PBEsol run on InGa2N3 (I-4m2, No. 119), Sn substitutional on Ga (SnGa), under +2% of biaxial strain in the (001) plane (on the ordered crystal's own axes), 1 in 10 finished: ΔE_sub = 1.73 eV
r²SCAN run on CsAgF3 (I4/mcm, No. 140) finished: cell parameter a = 6.357 Å, length of lattice vector c = 8.694 Å [experiment: a = 6.489, c = 8.52 Å (powder, X-ray diffraction)]
r²SCAN run on MgZnSSe (R3m, No. 160), (11-20)-oriented surface, 8.0 Å film (remark: doubtful: it includes the strain energy of another functional's geometry) finished: surface formation energy = 0.50 J m⁻²
LDA run on GaAlNAs (P3m1, No. 156), C substitutional on As (CAs), 25% C finished: electronic DOS in a window of about ±0.4 eV centered on the Fermi energy = 0.142 states/eV per atom
PET-MAD-S 1.6 (machine-learned potential) run on LiAgCl2 (R-3m, No. 166), (11-20)-oriented surface, 5.6 Å film finished: surface formation energy = 0.39 J m⁻²
LDA run on CoPt, thin (11-20)-oriented layer, about 8 Å thick ({110} on the underlying cubic axes) finished: magnetic moment = 1.12 Bohr magnetons per atom
PBEsol run on Ge2N2O (Cmc2_1, No. 36), (010)-oriented surface, 8.7 Å film finished: surface formation energy = 1.62 J m⁻²
RPBE run on Cu2GaAlO4 (P-3m1), neutral Ga vacancy, 32-atom cell, from the pure elements (remark: doubtful: it includes the strain energy of another functional's geometry) finished: energy of formation = 6.34 eV
r2SCAN+rVV10 run on ScSb3Se2Te4 (Pm) finished: hole effective mass (harmonic mean over directions) = 0.144 m₀
mBJ run on Na4SeSO8 (F222) finished: CBM effective mass = 1.50 m₀
MACE-MPA-0 (machine-learned potential) run on PtCu5 (C2/m, No. 12), (100)-oriented surface, 5.2 Å film finished: surface formation energy = 1.42 J m⁻²
PBE+U run on Ruddlesden–Popper potassium tetrafluoronickelate (remark: doubtful) finished: calculated maximum gap around the Fermi energy = 4.978 eV
HSE06 run on GeBiSbTe4 (R3m, No. 160) (remark: doubtful: the step to a band edge, which was taken from another method's bands, may not hold here) finished: calculated bandgap = 0.35 eV [experiment: GeBiSbTe4 (trigonal, R-3m): band gap = 0.2 eV]
LDA run on NaSbTe2 (R-3m, No. 166), (11-20)-oriented surface, 8.7 Å film finished: conduction band minimum below the vacuum level = 4.01 eV
PBE run on ordered CoI0.5Cl1.5, two-dimensional (2D) nanosheet finished: avg. NN distance rNN = 2.499 Å, distance between the outermost atomic planes = 3.031 Å, cell parameter a = 3.677 Å, unit-cell parameter b = 6.329 Å, mean nearest-neighbour (NN) distance of chlorine for a coordination number of 3 = 2.456 Å, mean nearest-neighbour (NN) distance of iodine for a coordination number of 3 = 2.762 Å
r²SCAN run on HfZrO4 (Pc), (010) surface, 10.1 Å film finished: ionization potential = 7.35 eV
PBE+D3 run on LiC6 (P6/mmm), (10-10) surface, 11.2 Å film finished: calculated bandgap = 0.00 eV [experiment: bulk LiC6 (P6/mmm): band gap = 0 eV (a metal, no gap)]
PBEsol run on Co3Ni (P4/mmm, No. 123) finished: V/N = 10.4 A^3/atom
PBE run on SrCaTi2O6 (I-42m), (100) surface, 5.5 Å film finished: calculated Eg^dir = 3.201 eV
HSE06+D3(BJ) run on zinc-blende cadmium(II) oxide, (110)-oriented surface, 7.2 Å film finished: calculated Eg^dir = 1.741 eV [experiment: bulk CdO (cubic, Fm-3m): smallest direct gap = 2.27 eV]
PBEsol run on w-boron nitride, neutral interstitial O atom (O_i), 36-atom cell finished: calculated maximum gap around the Fermi energy = 3.871 eV, calculated ε(lowest unoccupied) − ε(highest occupied) = 3.871 eV [experiment: undoped BN (hexagonal, P63/mmc): band gap = 5.95 eV (single crystal, direct, estimated from experiment)]
optB88-vdW run on WMo (Cmmm) finished: electronic DOS in a window of about ±0.2 eV centered on the Fermi energy = 0.558 states/eV per atom, avg. Fermi velocity vF = 7.655 10⁵ m/s
r²SCAN run on ordered Sc0.75In0.25N (R-3m, No. 166), neutral Sc vacancy defect (VSc) (site 1 of 2), 32-atom cell, from the pure elements finished: energy of formation = 10.38 eV
PBEsol run on rutile chromium(IV) oxide, (100)-oriented surface, 4.4 Å film finished: work function φ = 5.76 eV